DFT results

Formula	Space group	Case	Functional	Result	experiment
Mo3 Nb1	P4/mmm, #123	-	r2SCAN	elastic constant C33 444.7 GPa; elastic constant C44 87.65 GPa; Poisson's ratio (Hill average) 0.310; longitudinal speed of sound in a polycrystal 6.342 km/s; transverse speed of sound in a polycrystal 3.328 km/s; elastic Debye temperature 437.9 K	-
B1 LaSe	-	-	PET-OMAD-S (machine-learned potential)	bulk modulus 86 GPa	bulk modulus 74 GPa (powder, synchrotron X-ray diffraction in a diamond anvil cell)
Au2 S1	Pn-3m, #224	at 4 GPa	HSE06	theoretical smallest direct gap 2.754 eV	-
Ge1 Pd1 Ti1	Pnma, #62	-	r2SCAN	elastic Debye temperature 408.1 K	-
Au2 Hf1 Zr3	P4mm, #99	-	r2SCAN	lowest optical phonon at the zone centre (negative if imaginary) 58.84 cm⁻¹	-
Mn1 Pt1	P4/mmm, #123	+2.25% equibiaxial strain in (110)	HSE06	theoretical band gap 0.00 eV	unstrained Mn1 Pt1 (P4/mmm): band gap 0 eV (metallic, no gap)
H5 Na1 Rb4	R-3m, #166	-	PBEsol	volume 23.4 Å³ per atom	-
Hf1 O4 Zr1	I41/a, #88	-	PET-MAD-S 1.6 (machine-learned potential)	mean lattice thermal conductivity at 300 K 3.160 W/(m K); lattice thermal conductivity across the c axis at 300 K 3.589 W/(m K); lattice thermal conductivity along the c axis at 300 K 2.302 W/(m K); mean lattice thermal conductivity at 300 K with a single isotope of each element 3.164 W/(m K)	-
As1 Cd4 P2 Rb1	R-3m, #166	(0001) plane strained biaxially by +1.5%, remaining dimensions unchanged	PBEsol	lowest optical phonon at the zone centre (negative if imaginary) 33.92 cm⁻¹	-
N3 Ta1 W2	P31m, #157	-	PET-OMAD-S (machine-learned potential)	volume 12.0 Å³ per atom	-
Ga2 O8 Sb1 Ta1	Cmmm, #65	-	SevenNet-l3i5 (machine-learned potential)	bulk modulus 178 GPa	-
Au1 Ba2 Cu1	P63/mmc, #194	+1.5% strain applied along the [1-100] axis	vdW-DF3-opt1	volume 36.0 Å³ per atom	-